Computed values

crystal  space group  system  functional  remark  result  measured
HfTiV2O8  Pm  -1% biaxial strain in the (001) plane  DFT (PBEsol)  -  net moment 0.17 μB/atom  -
ordered Hg0.8Zn0.2Te  I-4m2, #119  +2.25% (110) biaxial strain  AM05  -  volume 35.2 Å³/atom  -
ZrSnSSe3  P3m1  -2.4% biaxial strain in the (0001) plane  r2SCAN+D3(BJ)  -  strain normal to the (0001) plane 1.325 %  -
OsCaSe3  I4/mcm, #140  -  MACE-MPA-0 (machine-learned potential)  -  volume 22.2 Å³/atom  -
α-SnS  Pnma, #62  -  r2SCAN meta-GGA  -  calculated band gap 1.23 eV  band gap 1.06 eV (single crystal, XPS and inverse photoemission)
MnSeO5  C2/c, #15  -  r2SCAN meta-GGA  -  largest spin moment on one atom 3.160 μB  -
TiNiSi2  P4/mmm  -  WC  -  density of states within about 0.2 eV of the Fermi level 0.467 states/eV per atom  -
geikielite (TiMgO3)  R-3, #148  -  DFT (PBE)  doubtful  hole mass (harmonic mean over directions) 2.623 m_e  -